According to GGA-PBEsol, NbCrTiN3 [Imm2, No. 44] (at 16 GPa) has a calculated electronic band gap of 0.00 eV. At the HSEsol level, Li2GeTeO6 [R3] (+2% biaxial strain in the (0001) plane) shows a calculated electronic band gap of 2.91 eV. In the lab, unstrained Li2GeTeO6 (R3) shows a band gap of 4.65 eV (powder, diffuse reflectance). According to GGA-PBE, ordered Sn0.25Si0.75C [P-43m, No. 215] (-0.5% biaxial strain in the (111) plane) has a mean atomic volume of 11.7 Å³ per atom. At the GGA-PBEsol level, Sr4RhTaO8 [C2/m] shows a bulk modulus B of 139 GPa. At the GGA-PBE level, δ-Ga3Ni5 shows a lattice parameter a of 6.777 Å, a b-axis length of 7.551 Å, a c of 3.751 Å, a D_calc of 8.696 g/cm3, a mean distance to the closest neighbouring atom of 2.474 Å and a shortest Ga–neighbor distance in the first coordination shell of 2.415 Å. As measured, Ga3Ni5 (Cmmm) has a = 6.72, b = 7.53, c = 3.77 Å (diffraction, on the paper's own axes). At the GGA-PBEsol level, GaNaSeTe [P4mm, No. 99] shows a mean atomic volume of 23.4 Å³ per atom. According to PBE0, Sn2HfSiO8 [Cmm2] (on the lattice of Sn2GeSiO8) has a calculated minimum direct band gap of 5.356 eV. At the DFT-LDA level, InN (remark: doubtful) shows a c44 of 48.64 GPa, a Poisson's ratio νH in the Hill approximation of 0.333, an empirical Vickers hardness estimate of 8.273 GPa, a polycrystalline longitudinal sound velocity of 5.560 km/s, a transverse sound velocity vt of the polycrystalline aggregate of 2.782 km/s and a θD from the mean sound velocity of 375.8 K. Experimentally, it has a Vickers hardness of 11.2 GPa and a Debye temperature of 660 K (calorimetric, fit over narrow temperature range, heat capacity Debye fit). Experimentally, InN (P63mc) has a C44 of 55 GPa (film, grazing-incidence inelastic x-ray scattering).